clausthalite (lead monoselenide)
functional: HSE03
calculated band gap: 0.55 eV
lab value: band gap = 0.26 eV (NaCl type, at L)

Li2TaNbS6 in P4/m
functional: GGA-PBEsol
density of states within about 0.2 eV of the Fermi level: 0.197 states/eV per atom

FeCoNi2B2 in No. 42
functional: WC
net moment: 0.51 μB per atom

GeSi2N4 in No. 9
functional: HSE06@PBE
calculated smallest direct gap: 4.857 eV

Rb2V2Al2O7 in No. 1
functional: PBE+U
largest spin moment on one atom: 1.840 μB

SnGeSeTe in No. 26, +2% biaxial strain in the (100) plane
functional: r²SCAN+rVV10
calculated band gap: 0.57 eV

TiGe in No. 216
functional: GGA-PBE
remark: without LO-TO splitting
top optical phonon: 243 cm⁻¹

IrO2, sheet
functional: GGA-PBEsol
density of states within about 0.2 eV of the Fermi level: 0.839 states/eV per atom

SbTaBi2I2 in No. 187
functional: r²SCAN
density of states within about 0.2 eV of the Fermi level: 0.622 states/eV per atom

ScGaO3 in No. 161
functional: GGA-PBEsol
volume: 10.6 Å³ per atom

In2GaP3 in No. 9
functional: r²SCAN
remark: doubtful: it includes the strain energy of another functional's geometry
energy of formation: -0.40 eV per atom

Na2CO3 in C2/m, +1.5% biaxial strain in the (001) plane
functional: GGA-PBEsol
mean electron mass: 0.61 electron masses

Ga3Al3P5As in No. 25
functional: r²SCAN
mean electron mass: 0.49 electron masses

CTi3O8 in R3m
functional: MACE-MPA-0 (machine-learned potential)
energy of formation: -2.55 eV per atom

VOCl in P2/c
functional: GGA-PBEsol
largest spin moment on one atom: 1.401 μB
lab value: ordered moment = 1.3 μB (monoclinic low-temperature phase, P112/n, for V, 2 K, neutron powder diffraction)

Ta2Nb4AsP5 in No. 8, +2% uniaxial strain along [010], other dimensions held
functional: GGA-PBEsol
energy relative to the unstrained cell: 6.397 meV/atom
uniaxial stress, positive in tension: 6.601 GPa

Heusler YCu2In in Fm-3m
functional: GGA-PBE
density: 7.450 g/cm³
mean distance to the nearest neighbour: 2.882 Å
lattice constant a: 6.656 Å
mean distance from the Y site to its 8 nearest neighbours: 2.882 Å
lab value: a = 6.601 Å (diffraction)

Ga6P5As in No. 156, +2.25% shear strain between [0001] and [1-100]
functional: GGA-PBEsol
remark: doubtful
static permittivity: 12.7

Sr2SbF in No. 123
functional: GGA-PBEsol
elastic constant C44: 23.56 GPa
Poisson's ratio (Hill average): 0.219
longitudinal speed of sound in a polycrystal: 4.158 km/s
transverse speed of sound in a polycrystal: 2.495 km/s
elastic Debye temperature: 268.9 K

AlNbO4 (aluminum orthoniobate) in No. 14, at 6 GPa
functional: GGA-PBEsol
longest distance from O to its first shell of neighbours: 2.017 Å
change in volume: -2.254 %

WNb3S7Se in No. 156
functional: PBE+D3(BJ)
remark: doubtful
density of states within about 0.4 eV of the Fermi level: 0.532 states/eV per atom

PbSi5N8 in F-43m, on the lattice of GeSi5N8
functional: GFN1-xTB (tight binding)
calculated smallest direct gap: 3.895 eV

HfZrTaSe6, sheet, +1.5% biaxial strain in its plane
functional: GGA-PBE
work function: 4.99 eV

NaCsGeH6 in No. 216
functional: GGA-PBEsol
hole mass (harmonic mean over directions): 1.145 m_e
shear modulus (Hill average): 11.26 GPa
Young's modulus (Hill average): 28.67 GPa
elastic constant C11: 31.75 GPa
elastic constant C12: 15.67 GPa

CoPtAl2 in No. 123
functional: GGA-PBE
volume: 13.2 Å³ per atom

AlB2-type ScB2 in P6/mmm, +1% uniaxial strain along [11-20]
functional: LDA
calculated band gap: 0.00 eV
lab value: unstrained ScB2 (P6/mmm): band gap = 0 eV (a metal, no gap)

CuInO2 in P4mm
functional: GGA-PBE
energy of formation: -0.71 eV per atom

WMo in Cmmm, +1.6% biaxial strain in the (100) plane
functional: CHGNet 0.3.0 (machine-learned potential)
lowest optical phonon at the zone centre (negative if imaginary): 71.57 cm⁻¹

As (arsenic) in No. 221
functional: GGA-PBEsol
density: 6.368 g/cm³
mean distance to the nearest neighbour: 2.693 Å
lattice constant a: 2.693 Å
mean distance from the As site to its 6 nearest neighbours: 2.693 Å
lab value: As (gray arsenic (α), R-3m): density = 5.73 g/cm³

Fe8Co5Ni3 in No. 10, +0.8% biaxial strain in the (001) plane
functional: GGA-PBE
longest distance from Co to its first shell of neighbours: 3.094 Å
strain normal to the (001) plane: -0.849 %

Cd4S2TeSe in No. 1
functional: Stillinger-Weber (force field)
bulk modulus: 54 GPa

In3GaS4 in No. 65
functional: revPBE
density of states within about 0.2 eV of the Fermi level: 0.340 states/eV per atom